compound  symmetry  case  theory  remark  result  experiment
AsI₃  P6₃, #173  on the lattice of PI3  rSCAN  -  theoretical smallest direct gap 2.220 eV  -
SnSi₂  I-4m2, #119  -0.8% biaxial strain in the (110) plane  PBEsol  -  energy relative to the unstrained cell 1.192 meV/atom; mean in-plane stress, positive in tension -0.980 GPa  -
ordered Hf₀.₅Ti₀.₅N  P4/mmm, #123  -  PBEsol  -  volume 10.4 Å³/atom  -
CdPbO₂  P4mm, #99  -  rev-vdW-DF2  -  electron effective mass 0.43 m_e  -
InBN₂  R32, #155  -  rev-vdW-DF2  -  lattice constant a 5.122 Å; lattice constant c 20.39 Å; density 4.958 g/cm³; mean distance to the nearest neighbour 1.628 Å; shortest distance from N to its first shell of neighbours 1.419 Å; longest distance from N to its first shell of neighbours 1.543 Å  -
Ag₅BiS₄Cl₂  Amm2, #38  -  PBEsol  -  lowest optical phonon at the zone centre (negative if imaginary) 28.68 cm⁻¹  -
Al₃NP₂  C222, #21  +2% uniaxial strain along [100], other dimensions held  MACE-MPA-0 (machine-learned potential)  -  energy relative to the unstrained cell 2.690 meV/atom; uniaxial stress, positive in tension 2.586 GPa  -
PtIn₂  Fm-3m, #225  -  r²SCAN  -  volume 22.0 Å³/atom  volume 21.48 Å³/atom (diffraction)
ZnSiN₂  R3m, #160  -  GLLB-SC  -  hole mass (harmonic mean over directions) 0.519 m_e  -
Hf₂Nb₂Mo₂C₅  Cm, #8  -0.8% biaxial strain in the (001) plane  PET-MAD-S 1.6 (machine-learned potential)  -  energy relative to the unstrained cell 2.063 meV/atom; mean in-plane stress, positive in tension -3.371 GPa  -
TaVO5  Pm  -  PBEsol  -  theoretical band gap 0.79 eV  -
RuCoNi₂Al₄  R-3m, #166  -1.6% biaxial strain in the (0001) plane  PBE  -  density of states within about 0.2 eV of the Fermi level 0.482 states/eV per atom; spin polarisation near the Fermi level 9.81 %; largest spin moment on one atom 0.698 μB; energy relative to the unstrained cell 7.732 meV/atom; mean in-plane stress, positive in tension -6.221 GPa  -
Mg3Zn3S5Te  P3m1  -  PET-OMAD-S (machine-learned potential)  -  shear modulus (Hill average) 20.57 GPa; Young's modulus (Hill average) 55.24 GPa; elastic constant C11 89.42 GPa; elastic constant C12 47.50 GPa; elastic constant C13 38.13 GPa; elastic constant C33 99.68 GPa  -
cubic BaTiO₃  -  -3.6% uniaxial strain along [111], other dimensions held  GW (G0W0@PBE)  -  theoretical smallest direct gap 3.004 eV  unstrained BaTiO3 (Pm-3m): band gap 3.41 eV (thermal gap from high-temperature equilibrium conductivity (above 600 C), conductivity minimum vs PO2)
ordered Y₃Sc₀.₅Ga₀.₅N₄  C2/m, #12  -  HSEsol  -  theoretical smallest direct gap 1.501 eV  -
HfTiTaN3  P3m1  -  PBE  doubtful: it includes the strain energy of another functional's geometry  formation energy -1.64 eV/atom  -